Calculated properties

When the (010) surface of CoB (Pnma) (7.6 Å film) is calculated with GGA-PBEsol, the vacuum work function is 5.45 eV.
We ran GGA-PBEsol on the (111) surface of bcc Fe (Im-3m) (14.6 Å film) and found that its vacuum work function is 4.04 eV. As measured, the (111) surface of Fe (Im-3m) has a work function of 4.81 eV (bcc, single crystal, (111) face, photoemission).
We ran PBE+D3(BJ) on an ultrathin sheet of TaWSe<sub>4</sub> (#59) (2 layers) and found that its vacuum work function is 5.33 eV.
When the (110) Fe<sub>2</sub>PtNi surface (#47) (8.5 Å film) is calculated with GGA-PBEsol, the vacuum work function is 5.12 eV.
When the (100) β-tin-type InSb surface (#119) (17.9 Å film) is calculated with GGA-PBE, the vacuum work function is 4.20 eV. Experimentally, InSb (F-43m) has a work function of 4.77 eV (300 K, photoelectric emission).
We ran r²SCAN on the (100) IrPd<sub>2</sub>NiGe<sub>2</sub> surface (#129) (7.4 Å film) and found that its vacuum work function is 4.76 eV.
When the (001) delta-TiN surface (4.2 Å film) is calculated with vdW-DF, the vacuum work function is 2.42 eV. When TiN (Fm-3m) is measured, the work function is 3.74 eV (approximate value).
When the (10-10) Sc<sub>2</sub>Pb surface (#194) (17.8 Å film) is calculated with GGA-PBE, the vacuum work function is 3.52 eV.
When the (100) surface of CoNiGeSi (P21) (9.0 Å film) is calculated with revPBE, the vacuum work function is 4.28 eV.
When the (001) surface of TiAu2 (I4/mmm) (12.7 Å film) is calculated with GGA-PBE (remark: doubtful), the vacuum work function is 4.86 eV.
We ran r2SCAN+rVV10 on the (100) AgInCuSn surface (#31) (4.1 Å film) and found that its vacuum work function is 4.33 eV.
We ran r²SCAN on the (100) surface of Au3In (Pmmn) (7.1 Å film) and found that its vacuum work function is 4.78 eV.
When the (010) surface of InAl2AsBi2 (Cm) (6.7 Å film) is calculated with GGA-PBE, the vacuum work function is 4.52 eV.
When the (100) D023 ZrAl<sub>3</sub> surface (6.0 Å film) is calculated with GGA-PBE, the vacuum work function is 3.98 eV. In experiments on ZrAl3 (phase not stated), the work function is 3.31 eV (1400 K, approximate).
We ran GGA-PBEsol on the (0001) omega-Ti surface (3.7 Å film) and found that its vacuum work function is 3.33 eV. Measurements on Ti (P63/mmc) find a work function of 4.45 eV ((0001) face).
We ran GGA-PBE on the (100) surface of Co2GeSi (P21) (9.0 Å film) and found that its vacuum work function is 4.30 eV.
We ran PBE+D3 on the (010) surface of AgInSn (Amm2) (8.7 Å film) and found that its vacuum work function is 4.13 eV.
When the (10-10) NiAs-type NiBi surface (#194) (10.7 Å film) is calculated with GGA-PBE, the vacuum work function is 4.10 eV.
When the (001) CoSbS surface (#61) (5.8 Å film) is calculated with GGA-PBEsol, the vacuum work function is 4.66 eV.
We ran GGA-PBE on the (11-20) surface of CoNiSi4 (R-3m) (3.8 Å film) and found that its vacuum work function is 4.60 eV.
We ran GGA-PBE on the (110) rock salt CdO surface (5.1 Å film) and found that its vacuum work function is 4.79 eV.
When a film with its surfaces parallel to the (11-20) planes of TaC (about 11 Å thick, with Si for the outermost C) is calculated with GGA-PBEsol, the vacuum work function is 4.85 eV.
When the (010) ordered TaW<sub>0.5</sub>Mo<sub>1.5</sub> surface (#38) (9.2 Å film) is calculated with r²SCAN, the vacuum work function is 4.68 eV.
We ran RPBE on the (010) PdAuSn<sub>8</sub> surface (#21) (17.7 Å film) and found that its vacuum work function is 3.86 eV.